Simulation summary

LaVO3 (space group Pm-3m, #221) | PBEsol+U | mean atomic volume 11.3 Å³/atom; vs measured: volume = 11.96 Å³/atom (diffraction)
SrPbDySbO6 (space group F-43m, #216) | DFT-PBE | electronic density of states near the Fermi level (within about 0.2 eV) 0.665 states/eV per atom | spin polarisation near the Fermi level -100 % | max. atomic spin moment ms 4.820 μB
In2TeO (space group R-3m) | LAK | calculated band gap 0.00 eV
ordered HgS0.5Se0.5 (space group Cm, #8) | DFT (LDA) (remark: doubtful: it includes the strain energy of another functional's geometry) | enthalpy of formation -0.20 eV per atom
CdHgSSe (space group P3m1) | PET-MAD-S 1.6+D3(BJ) (machine-learned potential) | K0 54 GPa
RhAgCd2 (space group Fm-3m, #225) | DFT-PBE | mean atomic volume 17.9 Å³/atom
TiTaW2Mo4 (space group P4/mmm, #123), +2.25% biaxial strain in the (001) plane | DFT-r2SCAN | electronic density of states near the Fermi level (within about 0.2 eV) 0.581 states/eV per atom
GeSb2Te4, sheet, -1% uniaxial strain along a shortest lattice vector | DFT-PBE | elastic strain energy 0.606 meV/atom | in-plane uniaxial stress (+ tensile, − compressive) -0.859 N/m
Bi3VNbO9 (space group P2_1, #4) | PBE+U | mean atomic volume 13.8 Å³/atom
ordered In0.5Ga0.5N (space group P3m1, #156) | DFT-PBEsol | hole conductivity effective mass (directional harmonic mean) 0.140 m_e
Ga3AlN3Sb (space group Pmm2, #25) | HSE06+D3(BJ)-ATM | calculated band gap 0.00 eV
Cs2LiGaH4F2 (space group C2/m, #12) | HSE06@PBE | calculated Eg^dir 3.603 eV
LiNbO3 (space group P4mm, #99), +3.38% shear strain between [001] and [110] | DFT-PBEsol | mean distance to the closest neighbouring atom 1.918 Å | shortest O nearest-neighbour distance 1.792 Å | longest O bond length in the first coordination shell 2.104 Å
hexagonal YAlO3 (space group P6_3/mmc, #194) | GW (G₀W₀@PBEsol) | calculated Eg^dir 5.952 eV
alpha-Mg3Bi2 (space group P-3m1, #164) | DFT (LDA) (remark: without LO-TO splitting) | top zone-centre optical mode 235 cm^-1
ordered Ta1.5Nb1.5Ge (space group R32, #155) | DFT (LDA) | electronic density of states near the Fermi level (within about 0.2 eV) 1.231 states/eV per atom
Hf3Pt (space group P6_3/mmc, #194), at 5 GPa | DFT-PBEsol | unit-cell parameter a 5.867 Å | c lattice constant 4.980 Å | theoretical density 16.35 g/cm3 | mean distance to the closest neighbouring atom 2.866 Å | shortest Pt nearest-neighbour distance 2.934 Å | longest Pt bond length in the first coordination shell 2.982 Å
Au3Cd2 (space group C2/m, #12) | optB88-vdW (remark: doubtful: it includes the strain energy of another functional's geometry) | enthalpy of formation -0.13 eV per atom
TiTaGeSi3 (space group C2, #5), on the lattice of TiVGeSi3 | DFT-PBE | mean distance to the closest neighbouring atom 2.522 Å | ⟨d⟩ from the Ta site to its 10 NNs 2.673 Å
MoP (space group P-6m2, #187) | LAK | electronic density of states near the Fermi level (within about 0.2 eV) 0.370 states/eV per atom | average Fermi velocity 6.338 10⁵ m/s
ZrSSe (space group C2/m, #12), on the lattice of SnSSe | DFT (LDA) (remark: doubtful) | average electron effective mass 0.51 m_e
WOs2Al (space group Fm-3m, #225) | PET-OMat-S (machine-learned potential) | enthalpy of formation -0.14 eV per atom
GaAlNAs (space group P3m1, #156), +4.5% uniaxial strain along [1-100] | DFT-r2SCAN | electronic density of states near the Fermi level (within about 0.2 eV) 0.103 states/eV per atom
CoSe (space group P6_3/mmc, #194), -3.6% uniaxial strain along [0001], other dimensions held | PET-OMat-S (machine-learned potential) | softest optical mode frequency at q = 0 (negative if unstable) 69.64 cm^-1